HSE03 run on La2AgCu3 (Pmm2) finished: calculated bandgap energy = 0.00 eV
r²SCAN run on beta-HfMo2O8, +2% biaxial strain parallel to (001) finished: unit-cell parameter a = 11.68 angstrom, lattice constant c = 7.455 angstrom, D_calc = 5.683 g cm⁻³, ⟨d_NN⟩ = 1.829 angstrom, minimum distance from Hf to its nearest neighbors = 2.138 angstrom, longest Hf–X distance (X = first-shell neighbor) = 2.354 angstrom; vs experiment: HfMo2O8 (C2/c): a = 11.414, b = 7.91, c = 7.439 Å (powder X-ray diffraction, on the paper's own axes)